Q: What does PBEsol give for AgCuGa2TeSe3 (P1)?
A: The shear sound speed (polycrystalline) is 2.004 km s⁻¹ and the Debye temperature from elastic constants is 231.5 K.

Task: estimate the HSE06 result for SnO2 (C2/m).
Answer: calculated electronic band gap 3.2 eV
Experiment gives SnO2 (P42/mnm) a band gap of 3.5 eV (approximate).

Task: estimate the r2SCAN+rVV10 result for the point defect La_Ti^× in La2ZrTiO7 (Imma) (44-atom cell).
Answer: net μ_spin per cell 0.998 μB and maximum local spin moment 0.301 μB

Q: What does PBEsol give for SmTiGe (I4/mmm)?
A: The lattice parameter along the a axis is 4.015 angstrom, the cell length c is 15.92 angstrom, the volumetric mass density is 7.011 g/cm3, the average nearest-neighbor distance is 2.811 angstrom and the shortest interatomic distance is 2.708 angstrom.
As measured, it has a = 4.079, c = 15.502 Å (diffraction).

Task: estimate the r2SCAN+D3(BJ)-ATM result for Hf3Zr5O4 (Imm2).
Answer: volume per atom 16 Å³ per atom

Q: What does EAM (force field) give for Ti2Ni3Cu3 (R32)?
A: The arithmetic mean of the Voigt and Reuss shear moduli is 18.86 GPa, the aggregate Young's modulus Y (VRH) is 53.42 GPa, the elastic stiffness constant C11 is 133.5 GPa, the elastic stiffness constant C12 is 99.53 GPa, the elastic stiffness constant C13 is 80.77 GPa and the elastic stiffness constant C33 is 167.5 GPa.

Task: estimate the HSEsol result for LaCrS3 (Pnma).
Answer: calculated electronic band gap 0.6 eV

Task: estimate the rev-vdW-DF2 result for the point defect Ta_Ru^× in Ta2RuAl3 (P63/mmc) (36-atom cell).
Answer: DOS within ~0.4 eV of EF 0.649 states/eV per atom

Task: estimate the HSE06 result for a copper germanide(311) slab (Pm-3m) (6.6 Å film).
Answer: DOS within ~0.2 eV of EF 0.255 states/eV per atom

Q: What does HSE06 give for a 2D sheet of Sn3Se4 (R-3m) (1 layer) (remark: doubtful)?
A: The DOS within ~0.2 eV of EF is 0.359 states/eV per atom.

Task: estimate the optPBE-vdW result for a La3Zn2Sn2(100) slab (Immm) (8.9 Å film).
Answer: work function 3.4 eV

Task: estimate the HSE06 result for a Fe4ZnGa(110) slab (C2/m) (7.0 Å film).
Answer: magnetization M 1.8 μ_B/atom